CsCl-type iron monosilicide, -2% (111) biaxial strain / rev-vdW-DF2 / cell volume per atom: 10.2 Å³ per atom
alpha-Ga$_{4}$GeO$_{8}$ / PBEsol / lowest zone-center optical phonon frequency (negative if imaginary): 105.1 1/cm / average high-frequency dielectric constant: 3.981 / orientationally averaged refractive index in the long-wavelength limit: 1.995
Zn$_{2}$Sr$_{2}$O$_{2}$SeTe [P3m1] / PET-OMat-S (machine-learned potential) / G$_{H}$: 23.92 GPa / E$_{Hill}$: 61.84 GPa / elastic stiffness coefficient c$_{11}$: 92.87 GPa / elastic stiffness coefficient c$_{12}$: 40.68 GPa / elastic stiffness coefficient c$_{13}$: 29.78 GPa / elastic stiffness coefficient c$_{33}$: 69.09 GPa
Y2PtO2 [I4/mmm] / MS2 (remark: doubtful) / near-Fermi-level density of states (DOS, window half-width ≈ 0.2 eV): 0.011 states/eV per atom
SnPtPd$_{2}$ [P4/mmm] / SevenNet-0 (machine-learned potential) / max. Γ phonon freq. (computed cell): 168.3 1/cm / mixing energy relative to Pt$_{3}$Sn and Pd$_{3}$Sn in the Pm$\bar{3}$m structure: -18.12 meV atom⁻¹
MgCs$_{2}$GeTe$_{4}$ [I$\bar{4}$2m] / PBEsol / bulk modulus B$_{0}$: 17 GPa
V3Zn6Al2Ga [C2/m], -2.25% biaxial strain in the (001) plane / r2SCAN / unit cell dimension a: 9.180 Å / cell parameter along the b axis: 5.205 Å / length of lattice vector c: 6.664 Å / density ρ: 6.977 g/cm^3 / mean NN distance: 2.599 Å / smallest first-neighbour distance of aluminum: 2.602 Å
Sn$_{7}$Sb [I$\bar{4}$2m] / r2SCAN / cell volume per atom: 27.8 Å³ per atom
BaZn [Pm-3m] / HSE06 (remark: doubtful: it includes the strain energy of another functional's geometry) / formation energy: -0.14 eV/atom
Ag$_{3}$ScAs$_{2}$O$_{8}$ [C2/m] / PBEsol (remark: doubtful) / harmonic average of the effective mass of holes over crystal directions: 3.153 m0
VZn$_{2}$AcN$_{4}$ [I$\bar{4}$2m], uniaxially strained by +1% along [001] / r2SCAN+rVV10+SOC / cell volume per atom: 13.1 Å³ per atom
Al$_{2}$CS [P$\bar{4}$m2] / PET-OMAD-S (machine-learned potential) / cell volume per atom: 15.2 Å³ per atom
3R-molybdenum diselenide, -1.2% (0001) biaxial strain / r2SCAN+rVV10 / cell volume per atom: 20.4 Å³ per atom
cubic perovskite cesium magnesium chloride / AFQMC / energy of cohesion: 3.600 eV/atom
Ga$_{2}$Bi$_{5}$ScO$_{2}$ [I4/mmm] / HSE06 / formation energy: -0.31 eV/atom
MgGeS2 [P63mc] / LDA / conduction-band effective mass: 0.37 m0
SiO$_{2}$ (silica) [Cc] / MACE-MPA-0 (machine-learned potential) / cell volume per atom: 15.8 Å³ per atom [lab value: volume 14.65 Å³/atom (diffraction)]
PbCd$_{2}$SrTeSe$_{3}$ [Pm] / r2SCAN+rVV10 / conduction-band effective mass: 0.30 m0
PbGe2Te3 [Cm] / PBEsol / density ρ: 7.070 g/cm^3 / mean NN distance: 2.865 Å / unit cell dimension a: 7.514 Å / cell parameter along the b axis: 12.96 Å / length of lattice vector c: 4.290 Å / β (conventional cell): 124.3 °
CaAu2GaAl [I-4m2] / PET-OMAD-S (machine-learned potential) / elastic stiffness coefficient c$_{44}$: 27.30 GPa / VRH Poisson's ratio: 0.391
Al$_{3}$GaInN$_{5}$ [R3m] / PBEsol / cell volume per atom: 11.6 Å³ per atom
PbCs$_{2}$I$_{2}$At$_{2}$ [I4/mmm], under an applied pressure of 1.5 GPa / PBEsol / calculated bandgap: 1.46 eV
BaIn2P2 [R-3m] / PBEsol (remark: without LO-TO splitting) / highest optical phonon frequency at Γ: 261 1/cm
KAsS2 [P-3m1] / r2SCAN / density ρ: 3.193 g/cm^3 / mean NN distance: 2.752 Å / unit cell dimension a: 3.812 Å / length of lattice vector c: 7.362 Å / avg. NN distance at the As site (6 neighbors): 2.616 Å